When CuFeS2 (I-42d) is measured, the volume is 18.22 Å³/atom (diffraction). At the r²SCAN+rVV10 level, chalcopyrite copper iron disulfide shows a volume of 17.8 Å³ per atom.
At the r²SCAN+rVV10 level, rhombohedral Mg$_2$BH$_4$F$_3$ (R$\bar{3}$) shows a volume of 12.1 Å³ per atom.
Measurements on MgH2 (P42/mnm) find a volume of 10.27 Å³/atom (diffraction). At the HSE06 hybrid DFT level, α-MgH2 (P42/mnm) shows a volume of 10.1 Å³ per atom.
According to r2SCAN meta-GGA, cubic PtRb$_2$ (Fm$\bar{3}$m) has a volume of 40.4 Å³ per atom.
According to r²SCANh, rhombohedral HfBi$_2$BaO$_6$ (R3) has a volume of 16.0 Å³ per atom.
At the r2SCAN meta-GGA level, SrBCF (Cmce) shows a volume of 13.2 Å³ per atom.
At the GGA-PBE level, Ta7Ni6Os3B2 (Amm2) shows a volume of 13.5 Å³ per atom.
At the r2SCAN meta-GGA level, Li2TiP2 (P-3m1) shows a volume of 15.5 Å³ per atom.